Simulation summary

r2SCAN gives LuScS2 (I41/amd, no. 141) a highest zone-centre line's slope with pressure of 5.89 cm⁻¹ per GPa, a highest zone-centre line's Grüneisen parameter of 1.98, a highest Raman-active line's slope with pressure of 5.89 cm⁻¹ per GPa, a least Grüneisen parameter of a zone-centre line above 50 cm⁻¹ of 0.71, a bulk modulus under hydrostatic pressure of 107 GPa and a highest vibration at Γ, without the longitudinal shift of 318 cm⁻¹.
r2SCAN predicts that Ta3Fe2OsSb3 (I-4m2, no. 119) has a highest zone-centre line's slope with pressure of 2.57 cm⁻¹ per GPa, a highest zone-centre line's Grüneisen parameter of 1.45, a highest Raman-active line's slope with pressure of 2.57 cm⁻¹ per GPa, a least Grüneisen parameter of a zone-centre line above 50 cm⁻¹ of 1.43, a bulk modulus under hydrostatic pressure of 193 GPa and a highest vibration at Γ, without the longitudinal shift of 341 cm⁻¹.
r2SCAN predicts that LuRh2Ge2 (I4/mmm, no. 139) has a highest zone-centre line's slope with pressure of 4.61 cm⁻¹ per GPa, a highest zone-centre line's Grüneisen parameter of 2.38, a highest Raman-active line's slope with pressure of 4.61 cm⁻¹ per GPa, a least Grüneisen parameter of a zone-centre line above 50 cm⁻¹ of 1.12 and a bulk modulus under hydrostatic pressure of 152 GPa.
r2SCAN predicts that LiZr2S4 (Fd-3m, no. 227) has a highest zone-centre line's slope with pressure of 17.45 cm⁻¹ per GPa, a highest zone-centre line's Grüneisen parameter of 2.91, a highest Raman-active line's slope with pressure of 17.45 cm⁻¹ per GPa, a least Grüneisen parameter of a zone-centre line above 50 cm⁻¹ of -0.22, a bulk modulus under hydrostatic pressure of 61 GPa and a highest vibration at Γ, without the longitudinal shift of 364 cm⁻¹.
PBEsol predicts that BaHg2Pb2 (I4/mmm, no. 139) has a highest zone-centre line's slope with pressure of 6.28 cm⁻¹ per GPa, a highest zone-centre line's Grüneisen parameter of 2.09, a highest Raman-active line's slope with pressure of 6.28 cm⁻¹ per GPa, a least Grüneisen parameter of a zone-centre line above 50 cm⁻¹ of 1.73, a bulk modulus under hydrostatic pressure of 43 GPa and a highest vibration at Γ, without the longitudinal shift of 128 cm⁻¹.
r2SCAN predicts that dolomite-type MgSn(BO3)2 has a highest zone-centre line's slope with pressure of 4.75 cm⁻¹ per GPa, a highest zone-centre line's Grüneisen parameter of 0.56, a slope with pressure of the highest Raman-active line of 4.75 cm⁻¹ per GPa, a least Grüneisen parameter of a zone-centre line above 50 cm⁻¹ of -0.08, a bulk modulus under hydrostatic pressure of 148 GPa and a highest vibration at Γ, without the longitudinal shift of 1247 cm⁻¹.
r2SCAN+rVV10 predicts that KNaAs2H4 (C2, no. 5) has a highest zone-centre line's slope with pressure of -0.16 cm⁻¹ per GPa, a highest zone-centre line's Grüneisen parameter of 0.00, a highest Raman-active line's slope with pressure of -0.16 cm⁻¹ per GPa, a least Grüneisen parameter of a zone-centre line above 50 cm⁻¹ of 0.00, a bulk modulus under hydrostatic pressure of 15 GPa and a highest vibration at Γ, without the longitudinal shift of 2076 cm⁻¹.
r2SCAN gives CdGe(PO4)2 (C2/m, no. 12) a highest zone-centre line's slope with pressure of 5.32 cm⁻¹ per GPa, a highest zone-centre line's Grüneisen parameter of 0.33, a highest Raman-active line's slope with pressure of 5.32 cm⁻¹ per GPa, a least Grüneisen parameter of a zone-centre line above 50 cm⁻¹ of 0.05, a bulk modulus under hydrostatic pressure of 75 GPa and a highest vibration at Γ, without the longitudinal shift of 1204 cm⁻¹.
r2SCAN predicts that BaSi8 (R-3m, no. 166) has a highest zone-centre line's slope with pressure of 6.10 cm⁻¹ per GPa, a highest zone-centre line's Grüneisen parameter of 0.96, a highest Raman-active line's slope with pressure of 6.10 cm⁻¹ per GPa, a least Grüneisen parameter of a zone-centre line above 50 cm⁻¹ of -0.92, a bulk modulus under hydrostatic pressure of 77 GPa and a highest vibration at Γ, without the longitudinal shift of 493 cm⁻¹.
r2SCAN predicts that RaGe(BO3)2 (R-3, no. 148) has a highest zone-centre line's slope with pressure of 6.77 cm⁻¹ per GPa, a highest zone-centre line's Grüneisen parameter of 0.58, a slope with pressure of the highest Raman-active line of 6.79 cm⁻¹ per GPa, a least Grüneisen parameter of a zone-centre line above 50 cm⁻¹ of -1.14, a bulk modulus under hydrostatic pressure of 106 GPa and a highest vibration at Γ, without the longitudinal shift of 1235 cm⁻¹.
r2SCAN gives Ca3Y5P4 (R-3m, no. 166) a highest zone-centre line's slope with pressure of 5.71 cm⁻¹ per GPa, a highest zone-centre line's Grüneisen parameter of 0.78, a highest Raman-active line's slope with pressure of 5.71 cm⁻¹ per GPa, a least Grüneisen parameter of a zone-centre line above 50 cm⁻¹ of 0.76 and a bulk modulus under hydrostatic pressure of 44 GPa.
In experiments on ZnV2O6 (C2/m), the highest zone-centre phonon is 914 cm⁻¹ (powder, Raman). r2SCAN gives brannerite-type ZnV2O6 a highest zone-centre line's slope with pressure of -12.38 cm⁻¹ per GPa, a highest zone-centre line's Grüneisen parameter of -0.39, a highest Raman-active line's slope with pressure of -12.38 cm⁻¹ per GPa, a bulk modulus under hydrostatic pressure of 30 GPa and a highest vibration at Γ, without the longitudinal shift of 950 cm⁻¹.